{"formula": "orthorhombic NiCoTiSi6", "sg": "Imm2", "xc": "SevenNet-l3i5 (machine-learned potential)", "volume per atom [Å³/atom]": 14.0}
{"formula": "delafossite InCuO2", "sg": "R-3m", "xc": "DFT-PBEsol", "volume per atom [Å³/atom]": 13.7, "experiment": "volume 13.60 Å³/atom (diffraction)"}